First-principles data

HSE06 run on n = 3 Ruddlesden–Popper Sr₄Ti₃O₁₀, -0.8% isotropic strain within the (110) plane finished: calculated smallest direct gap = 3.657 eV
PET-MAD-S 1.6 (machine-learned potential) run on MgCd4S5 in R3m, -2.4% biaxial strain in the (11-20) plane finished: lowest optical phonon at the zone centre (negative if imaginary) = 27.24 cm⁻¹
r2SCAN+SOC run on C1 N4 Rb4 Si1 in C2/m, in the K₄SiCN₄ lattice finished: calculated band gap = 1.85 eV
HSE06 run on Cd2 Pb2 S3 Te1 in Cm, +1.6% uniaxial deformation along [010], cell otherwise fixed finished: mean distance to the nearest neighbour = 2.729 Å, shortest distance from Te to its first shell of neighbours = 2.889 Å, longest distance from Te to its first shell of neighbours = 3.472 Å
AM05 run on ordered Ga₀.₇₅Al₀.₂₅P in R3m finished: calculated smallest direct gap = 1.774 eV
r2SCAN+SOC run on ordered Mo₀.₇₅W₀.₂₅O₃ in P1, +3% isotropic strain within the (001) plane finished: energy relative to the unstrained cell = 3.661 meV/atom, mean in-plane stress, positive in tension = 0.642 GPa
optB88-vdW run on Zr6NiGa2 in P-62m, at 6 GPa finished: volume = 18.9 Å³ per atom
r2SCAN+rVV10+SOC run on NbMo3Se2Te6 in P3m1 finished: density of states within about 0.4 eV of the Fermi level = 0.227 states/eV per atom, largest spin moment on one atom = 0.531 μB, largest orbital moment on one atom, in size = 0.005 μB
PET-OMat-S (machine-learned potential) run on calcium indium selenide CaIn₂Se₄ in Fd3̄m finished: bulk modulus = 46 GPa
MS0 run on intermetallic IrCd₂ in Fm3̄m finished: energy of formation = 0.42 eV per atom
vdW-DF2 run on intermetallic CaInSn₄ in C2/m finished: calculated band gap = 0.00 eV
DD-RSH-CAM run on Na2LaTlI6 in R3, at 3 GPa finished: calculated band gap = 4.19 eV
LDA run on SrRuTeO6 in P312, -0.8% uniaxial strain along [0001] finished: largest spin moment on one atom = 1.399 μB
PET-OMat-S (machine-learned potential) run on Nb3CrMo4 in P4/mmm, on the lattice of Nb3TiMo4 finished: lowest optical phonon at the zone centre (negative if imaginary) = 55.34 cm⁻¹
rVV10 run on ordered Zr₀.₅Ti₀.₅Se₂ in P2/m, -3% isotropic strain within the (100) plane finished: lattice constant a = 6.230 Å, lattice constant b = 3.596 Å, lattice constant c = 6.232 Å, density = 5.410 g/cm³, mean distance to the nearest neighbour = 2.606 Å, shortest distance from Zr to its first shell of neighbours = 2.675 Å
PET-MAD-S 1.6 (machine-learned potential) run on Ba4ClF7 in Pm (remark: without LO-TO splitting) finished: top optical phonon = 340 cm⁻¹
PBEsol run on Ag1 Cl1 O2 Sr2 in R3̄m finished: elastic constant C33 = 86.70 GPa, elastic constant C44 = 15.01 GPa, Poisson's ratio (Hill average) = 0.349, longitudinal speed of sound in a polycrystal = 4.221 km/s, transverse speed of sound in a polycrystal = 2.033 km/s, elastic Debye temperature = 243.9 K
r2SCAN+rVV10 run on niobium tantalum tin selenide NbTaSnSe₆ in P3m1 finished: density of states within about 0.2 eV of the Fermi level = 0.462 states/eV per atom
r2SCAN+SOC run on A15 V₃Au finished: volume = 14.1 Å³ per atom [measured: V3Au (Pm-3m): volume = 15.57 Å³/atom (diffraction)]
HSE06 run on gallium aluminum bismuth arsenide Ga₃AlBi₃As in Pm finished: bulk modulus = 48 GPa
PET-OMat-S (machine-learned potential) run on cesium thallium gallium selenide Cs₂TlGaSe₆ in Cm (remark: without LO-TO splitting) finished: top optical phonon = 186 cm⁻¹
vdW-DF3-opt1 run on NaAgCdPbO4 in I-4 finished: density of states within about 0.2 eV of the Fermi level = 0.388 states/eV per atom
AM05 run on Ti2RhAl3 in P3m1 finished: density of states within about 0.2 eV of the Fermi level = 0.595 states/eV per atom
PET-OMAD-S (machine-learned potential) run on Ta2Rh2In in I4/mmm finished: energy of formation = -0.44 eV per atom